ferroelectric LiNbO3 (R3c)
functional: DFT-r2SCAN
lattice constant a: 5.131 Å
lattice constant c: 13.88 Å
experimental value: a = 5.148, c = 13.848 Å (powder XRD)

ordered Sc2P0.5As0.5Bi (P2/m), Bi_P⁰ center, 32-atom cell
functional: DFT-HSE06
density of states within about 0.4 eV of the Fermi level: 0.189 states/eV per atom

La3Rh2NiSn3(10-10) surface (P-62m), 12.9 Å film
functional: PBEsol+DMFT
largest lasting moment of a d shell in the paramagnet: 0.057 μB
largest instantaneous moment of a d shell: 1.173 μB
mass enhancement of the quasiparticles: 1.057

BaSr2AlO (Pmmm), V_Sr⁰ center, 30-atom cell, from the pure elements
functional: DFT-PBEsol
defect formation energy: 1.17 eV

Ca2SiO4 (C2/c)
functional: HISS
theoretical smallest direct gap: 7.136 eV

Ga3P2As (P3m1), Sn substituting for Ga (site 2 of 6), 1 in 24
functional: TASK
remark: doubtful: the moment doesn't fit the electron count, so bands are partly filled on this k-mesh
net spin moment of the cell: 0.708 μB
largest spin moment on one atom: 0.094 μB

galena (PbS) (Fm-3m), Sn substituting for Pb, 3.7% Sn
functional: DFT-HSE06
lattice constant a: 5.963 Å
mean distance from the doped site to its 6 nearest neighbours: 2.940 Å
change in volume per atom: -0.275 %

La2Y2Hf3 (Amm2)
functional: r2SCAN+SOC
density of states within about 0.4 eV of the Fermi level: 1.335 states/eV per atom

MgTiFe4 (F-43m), Ag_Mg center, 1 in 4
functional: DFT-r2SCAN
remark: doubtful
density of states within about 0.4 eV of the Fermi level: 0.699 states/eV per atom
spin polarisation near the Fermi level: -50.73 %
net spin moment of the cell: 31.73 μB
largest spin moment on one atom: 2.606 μB

KNbO3 (Pm-3m)
functional: DFT (LDA)
bulk modulus: 209 GPa
experimental value: KNbO3 (orthorhombic, Amm2): bulk modulus 143 GPa (300 K, isothermal, Murnaghan fit up to 12 GPa, X-ray diffraction under pressure)

W2VSnS8 (Imm2)
functional: HSE06+D3(BJ)
density of states within about 0.4 eV of the Fermi level: 0.136 states/eV per atom
spin polarisation near the Fermi level: 37.89 %
largest spin moment on one atom: 1.287 μB

PtPd3Te4Se4 (Cm)
functional: DFT (LDA)
density of states within about 0.4 eV of the Fermi level: 0.430 states/eV per atom